{"formula": "hexagonal NaHg", "sg": "No. 194", "xc": "r2SCAN", "volume [Å³ per atom]": 27, "experiment": "NaHg (Cmcm): volume 25.26 Å³/atom (diffraction)"}
{"formula": "Ca2ScCAs", "sg": "P4/mmm", "xc": "r2SCAN", "volume [Å³ per atom]": 21}
{"formula": "wurtzite AlP", "sg": "P63mc", "xc": "r2SCAN+rVV10", "volume [Å³ per atom]": 20}
{"formula": "RbBe3H7", "sg": "P1", "xc": "r2SCAN+rVV10", "volume [Å³ per atom]": 10}